Calculated properties

The (100) surface of Au$_8$Al (C2/m) (13.2-Å-thick slab) was studied in HSE06, where its electronic density of states near the Fermi level (within about 0.2 eV) equals 0.257 states/eV per atom.

The (10-10) surface of Mg3Rh2NiIn3 (P-62m) (6.5 Å film) was studied in r2SCAN+rVV10, where its surface energy σ equals 1.52 J/m².

Neutral Se on the Pt site (site 2 of 3) in Pt$_5$Se$_8$Te$_2$ (P$\bar{3}$m1) (45-atom cell, μ$_i$ = μ$_i$(pure element)) was studied in LDA (remark: doubtful: it includes the strain energy of another functional's geometry), where its defect formation enthalpy ΔH$_f$ equals 1.32 eV.

Within HSE06+D3(BJ), neutral S on the Se site (site 1 of 6) in In$_3$Ga$_5$Se$_6$S$_2$ (P3m1) (calculated in a cell of 48 atoms) is found to have a calculated widest band gap in the vicinity of the Fermi level of 1.337 eV and a calculated electronic gap between occupied and empty levels of 1.337 eV.

Within TM, CsZnAs (C2/m) (remark: doubtful: it includes the strain energy of another functional's geometry) is found to have an E$_{form}$ of -0.41 eV/atom.

Ti2CoPd (P4/mmm) was studied in PBEsol+DMFT, where its maximum long-time d-shell magnetic moment in the paramagnetic phase equals 0.402 μ_B and its largest unscreened (instantaneous) d-shell local moment equals 1.651 μ_B.

Within r2SCAN, the (100) surface of Ti5Cr (Cmmm) (6.7 Å film) is found to have a mean nearest-neighbour distance of 2.573 Å, a z$_{max}$ − z$_{min}$ of the slab's atomic positions of 4.623 Å and a minimum atomic pair distance r$_{min}$ of 2.434 Å.

Within r2SCAN, the (001) surface of TaNb$_2$O$_6$ (P4$_2$/mnm) (4.4-Å-thick slab) is found to have a surface energy σ of 1.61 J/m².

The (100) surface of BeZnS2 (Pmn21) (10.8 Å film) was studied in HSE12s (remark: doubtful: it includes the strain energy of another functional's geometry), where its surface energy σ equals 0.49 J/m².

The (010) surface of CdSbO$_2$Cl (P2$_1$/m) (10.0-Å-thick slab) was studied in LDA (remark: doubtful: it includes the strain energy of another functional's geometry), where its surface energy σ equals 0.82 J/m².

Within r2SCAN+rVV10, neutral C on the Co site in LaCoC (P4$_2$/mmc) (24-atom cell, μ$_i$ = μ$_i$(pure element)) (remark: doubtful) is found to have a defect formation enthalpy ΔH$_f$ of -0.22 eV.

Experimentally, HfPd (Cmcm) has a = 3.33, b = 10.34, c = 4.29 Å (polycrystal, Rietveld refinement, on the paper's own axes). Within r2SCAN, HfPd (Cmcm) is found to have a cell parameter a of 3.300 Å, a unit-cell edge length b of 10.32 Å and a lattice constant c of 4.344 Å.